First-principles data

1. CsAuMnTe₂ [Cmme, #67]: HSE06 hybrid DFT (remark: not the ground state) net magnetization 1.00 Bohr magnetons per atom
2. GdYIr₃Ga [R3m, #160], under 4 GPa: GGA-PBEsol net magnetization 1.17 Bohr magnetons per atom
3. VZrPtS6 [P3m1], on the lattice of HfZrPtS6: HSE06+D3(BJ) net magnetization 0.11 Bohr magnetons per atom
4. VH4O2Cl2 [C2/m]: RS-DDH (remark: not the ground state) net magnetization 0.33 Bohr magnetons per atom
5. Ti₃Ir₂CoAl₃ [P6̄2m, #189]: GGA-PBEsol net magnetization 0.03 Bohr magnetons per atom
6. CrSbF₆ [R3̄, #148], +1.5% [11̄00]/[0001] shear strain: r2SCAN+rVV10 net magnetization 0.38 Bohr magnetons per atom
7. Ir₂CoNi [C2/m, #12]: LDA+SOC net magnetization 0.51 Bohr magnetons per atom
8. MnAu2 [I4/mmm]: PBEsol+SOC net magnetization 1.34 Bohr magnetons per atom; vs observed: saturation moment per atom 1.16 μB (in a saturating field, field-induced ferromagnetic state, above 20 kOe)
9. MoCu₂Ni [P4/mmm, #123], cell parameters taken from MoRu₂Ni: r2SCAN meta-GGA net magnetization 0.81 Bohr magnetons per atom
10. Cu3Au-type Ni₃Mn: LDA+SOC net magnetization 1.08 Bohr magnetons per atom; vs observed: saturation moment per atom 1.02 μB (Cu3Au type (L1_2))
11. Ru5Al2 [R-3m]: r2SCAN-L net magnetization 0.29 Bohr magnetons per atom
12. B2 TiCo [Pm3̄m, #221], +3% biaxial strain in (110), no Poisson relaxation: DFT-LDA net magnetization 0.00 Bohr magnetons per atom
13. nickel cyanamide (NiCN₂) [P6̄m2, #187], under 4 GPa: B3LYP net magnetization 0.00 Bohr magnetons per atom
14. NbCo4Ag [F-43m]: r2SCAN meta-GGA net magnetization 0.97 Bohr magnetons per atom
15. SrMoF₆ [P312, #149]: HSE06 hybrid DFT net magnetization 0.25 Bohr magnetons per atom
16. VFeCoGe [F4̄3m, #216]: r2SCAN-L net magnetization 0.50 Bohr magnetons per atom; vs observed: VFeCoGe (alloy, Im-3m): saturation moment per atom 0.4481 μB (100 K, magnetization isotherm to 3 T)